Simulation summary

In experiments on FeS2 (Pa-3), the C44 is 109.4 GPa (single crystal, 300 K). According to BEEF-vdW, pyrite iron disulfide has an elastic constant C33 of 367 GPa, an elastic constant C44 of 106 GPa and an elastic constant C66 of 106 GPa.
At the r2SCAN with independent particles and HSE06's gap, where absorption reaches 1 per μm level, Ba4B11O20F in Cmc21 (on the r2SCAN structure) shows a calculated optical bandgap of 7.07 eV.
According to optB88-vdW, B2 FeTi has a magnetic moment of 0.0 μB/atom.
In experiments on AlLiSi2O6 (C2/c), the formation enthalpy is -729.2 kcal/mol (α-spodumene, 298 K). At the DFT-HSE06 level, α-AlLiSi2O6 shows a ΔEf of -2.9 eV atom⁻¹.
According to optB88-vdW, spinel cadmium ferrite has a spin magnetic moment μS on the iron atom of 3.58 μB.
When BeSO4 (I-4) is measured, a = 4.49, c = 6.9 Å (diffraction). According to revPBE, BeSO4 in I-4 has a lattice parameter a of 4.681 Å and a c-axis lattice parameter of 7.029 Å.
In experiments on Nb3Sn (Pm-3n), the bulk modulus is 160 GPa (300 K). According to RPBE, A15 Nb3Sn in Pm-3n has a bulk modulus B of 156 GPa.
Experiment gives V (Im-3m) a C44 of 43 GPa (single crystal, 300 K). According to optB86b-vdW, body-centered cubic vanadium has an elastic constant C33 of 276 GPa, an elastic constant C44 of 15.4 GPa and an elastic constant C66 of 15.4 GPa.
In experiments on ThO2 (Fm-3m), the C44 is 79.7 GPa (fluorite, single crystal, 300 K, ultrasonic pulse-echo). At the revPBE level, fluorite thorium dioxide shows an elastic constant C33 of 342 GPa, an elastic constant C44 of 64.3 GPa and an elastic constant C66 of 64.3 GPa.
As measured, CaS (Fm-3m) has a volume of 23.03 Å³/atom (diffraction). According to DFT-r2SCAN, oldhamite (calcium sulfide) has a V/N of 23 A^3/atom.
As measured, CaCl2 (Pnnm) has a formation enthalpy of -795 kJ/mol (298.15 K). At the DFT-r2SCAN level, hydrophilite (calcium chloride) shows a ΔEf of -2.7 eV atom⁻¹.
At the revPBE+D3 level, tetragonal CuBaTeF in #129 shows a ΔEf of -1.9 eV atom⁻¹.
Measurements on SrPbO3 (Pnma) find a band gap of 1.76 eV (optical). According to mTASK, orthorhombic strontium plumbate (on the r2SCAN structure) has a calculated smallest direct gap of 1.07 eV.
In experiments on CdF2 (Fm-3m), the band gap is 8.0 eV (approximate). According to PBE0, fluorite cadmium fluoride in #225 has a calculated Eg of 5.9 eV.
As measured, TiBaSi3O9 (P-6c2) has a bulk modulus of 117.9 GPa (benitoite, low-pressure hexagonal, single crystal, single-crystal X-ray diffraction compression). At the BLYP level, benitoite-type TiBaSi3O9 shows a bulk modulus B of 103 GPa.
According to RPBE, orthorhombic potassium triniobate in #63 (remark: the highest of several in any direction) has a long-wavelength LO phonon frequency ωLO of 950 1/cm.
In the lab, ZrC (Fm-3m) shows a bulk modulus of 223 GPa (cubic, polycrystal, 293 K). According to r2SCAN0, B1 zirconium carbide has a bulk modulus B of 242 GPa.
Experiment gives TbRbSe2 (R-3m) a volume of 30.37 Å³/atom (153 K, diffraction). According to BLYP, rhombohedral TbRbSe2 in #166 has a V/N of 33 A^3/atom.
Measurements on SrSeO4 (P21/c) find b = 7.34 Å (single crystal, single-crystal X-ray diffraction, on the paper's own axes). At the rev-vdW-DF2 level, monazite-type strontium selenate shows a lattice parameter a of 6.891 Å, a b of 7.375 Å, a c-axis lattice parameter of 8.688 Å and a β angle of 127.08 deg.
According to DFT-PBE, MgIn2S4 in Imma has a ΔEf of -0.8 eV atom⁻¹.
In the lab, MgB2 (P6/mmm) shows a = 3.082, c = 3.522 Å (300 K, powder X-ray diffraction). At the PBE0 level, AlB2-type MgB2 in P6/mmm shows a lattice parameter a of 3.074 Å and a c-axis lattice parameter of 3.490 Å.
When PtGe (Pnma) is measured, a = 5.75, b = 3.72, c = 6.11 Å (powder, X-ray diffraction, on the paper's own axes). At the vdW-DF-cx level, MnP-type platinum monogermanide in #62 shows a lattice parameter a of 5.760 Å, a b of 3.711 Å and a c-axis lattice parameter of 6.094 Å.
According to BEEF-vdW, cubic Laves phase Al2Gd has a ΔEf of -0.5 eV atom⁻¹.
As measured, GaCl3 (C2/m) has a volume of 29.31 Å³/atom (diffraction). According to r2SCAN-L, monoclinic gallium trichloride in #12 has a V/N of 30 A^3/atom.